Formula  Symmetry  Method  Result  observed
Li3AlF6  C2/c  r2SCAN  ΔH_f -3.48 eV/atom  formation enthalpy -3384 kJ/mol, or -3.507 eV/atom (298 K, NIST-JANAF thermochemical tables)
tetragonal Zr2TiNi  P4mm  r2SCAN  CIELAB lightness 82; color coordinate a* 2; b* (CIELAB color) 8; C* (CIELAB color) 8  -
trigonal Li4InBr5  P3m1  r²SCAN+rVV10  calculated smallest valence-to-conduction band separation at the same k-point 1.86 eV  -
monoclinic Cu11Mn13O32  C2/m  r²SCAN+U  volume 10.3 Å^3/atom  -
monoclinic KGeVTe3  P21/m  r²SCAN+rVV10  mean Bader atomic volume of potassium 22.4 Å^3; mean Bader atomic volume of germanium 20.5 Å^3; mean Bader atomic volume of vanadium 12.3 Å^3; mean Bader atomic volume of tellurium 41.1 Å^3  -
triclinic C13H10O4  P-1  r²SCAN+rVV10 shifted to the HSE06 gap  refractive index in the long-wavelength limit 1.92; optical permittivity ε_opt 3.69; n at 589 nm 2.09; birefringence Δn at long wavelengths 0.827; optical birefringence at 589 nm 1.160; lowest photon energy with direct absorption coefficient α_dir ≥ 1 μm⁻¹ 2.92 eV  -
rhombohedral BiCrF6  R-3  r²SCAN+U  net spin moment 0.38 μB per atom  -
orthorhombic TiSe5  Cmcm  HSE06  calculated band gap 0.00 eV  -